Simulation summary

Experiment gives ZrO2 (P21/c) a volume of 11.88 Å³/atom (diffraction). We ran r2SCAN+U on anatase-type zirconium(IV) oxide and found that its atomic volume is 14.4 Å³ per atom.